Within OFR2, RuPb2 (I4/mcm) (at 6 GPa) is found to have a theoretical band gap of 0.00 eV.
Within GW (G₀W₀@r²SCAN), beta-Ge3N4 (P63/m) (-2% biaxial strain in the (10-10) plane) is found to have a theoretical band gap of 4.26 eV.
Within r²SCAN, RbNaI2O6 (Pm) is found to have a theoretical band gap of 3.03 eV.
CsCdTlCl6 (P312) (-0.75% biaxial strain in the (0001) plane) was studied in HSE, where its theoretical band gap equals 3.47 eV.
Sr2Rh3Zn (R-3m) (on the lattice of La2Rh3Zn) was studied in r²SCAN, where its theoretical band gap equals 0.00 eV.
zinc(II) oxide (ZnO) (P63mc) was studied in HSE, where its theoretical band gap equals 2.41 eV. When ZnO (phase not stated) is measured, the band gap is 3.4 eV (Zn-excess phosphor).
Within HSE, barium metaniobate (BaNb2O6) (Pbam) is found to have a theoretical band gap of 4.14 eV. As measured, BaNb2O6 (C2221) has a band gap of 3.77 eV (powder, diffuse reflectance).
cristobalite-type boron arsenate (+1.2% biaxial strain in the (110) plane) was studied in evGW0@r²SCAN, where its theoretical band gap equals 8.35 eV.
RbCdYBr5Cl (P1) (+2% uniaxial strain along [001], other dimensions held) was studied in HSE, where its theoretical band gap equals 4.66 eV.
Pr2AlNiO6 (R-3) was studied in HSE (remark: doubtful: the run may have ended in a false, metastable or unconverged electronic or spin state), where its theoretical band gap equals 0.00 eV.
MgHgS2 (Pmc21) was studied in GGA-PBEsol, where its theoretical band gap equals 1.19 eV.
Within r²SCAN, CsKPdGe2 (P-6m2) is found to have a theoretical band gap of 0.54 eV.
Within GGA-PBEsol, Hf3ZrSe8 (P2/m) is found to have a theoretical band gap of 0.00 eV.
LiBaTlSb2 (I-4m2) was studied in GGA-PBEsol, where its theoretical band gap equals 0.00 eV.
TiWPtAl3 (Amm2) (-3% uniaxial strain along [010]) was studied in HISS, where its theoretical band gap equals 0.00 eV.
Cs2Hg3Ti2S8 (P-1) was studied in HSE12s, where its theoretical band gap equals 2.90 eV.
Ti2Mo2N3 (C2/m) was studied in SOGGA, where its theoretical band gap equals 0.00 eV.
CsRbLi4Sb2 (Pmm2) was studied in HSE, where its theoretical band gap equals 1.32 eV.
Within r²SCAN, EuFeGe3 (I4mm) is found to have a theoretical band gap of 0.00 eV.
Within r²SCAN+SOC, Ba2LaSbO6 (Fm-3m) (on the lattice of Ba2HoSbO6) is found to have a theoretical band gap of 4.93 eV.
SiB (R3m) was studied in HSE, where its theoretical band gap equals 0.00 eV.
Ra2LaSbO6 (R-3) (+1.5% uniaxial strain along [11-20]) was studied in DD-r²SCANH, where its theoretical band gap equals 6.73 eV.
SrCa3Cu (Pm-3m) was studied in BEEF-vdW, where its theoretical band gap equals 0.00 eV.
Within DFT-LDA, TiSi2-type titanium digermanide (+2% biaxial strain in the (100) plane, other dimensions held) is found to have a theoretical band gap of 0.00 eV. In the lab, unstrained TiGe2 (Fddd) shows a band gap of 0 eV (metallic, no gap).
Within r²SCAN+rVV10+SOC, Pb4SiGe3 (R3m) is found to have a theoretical band gap of 0.00 eV.
Within HSE, Cd4Zn2SSe5 (P3m1) is found to have a theoretical band gap of 1.68 eV.
SnZrCl6 (R-3) was studied in DD-r²SCANH, where its theoretical band gap equals 4.09 eV.
nickel monoaluminide (NiAl) (Amm2) was studied in HSE, where its theoretical band gap equals 0.00 eV. Measurements on NiAl (CsCl structure, Pm-3m) find a band gap of 0 eV (metallic, no gap).
chalcopyrite silver indium telluride (+2.25% uniaxial strain along [110]) was studied in DD-RSH-CAM, where its theoretical band gap equals 1.06 eV. As measured, unstrained AgInTe2 (I-42d) has a band gap of 0.99 eV (300 K, indirect, absorption).
rock-salt strontia (Fm-3m) (at 12 GPa) was studied in GW (G₀W₀@LDA), where its theoretical band gap equals 5.28 eV. When SrO (Fm-3m) at ambient pressure is measured, the band gap is 5.77 eV.
Within HSE, Ba2YZrO6 (C2/m) is found to have a theoretical band gap of 0.00 eV.
Within r²SCAN, Mn2GeSe4 (Cmmm) (remark: not the ground state) is found to have a theoretical band gap of 0.00 eV.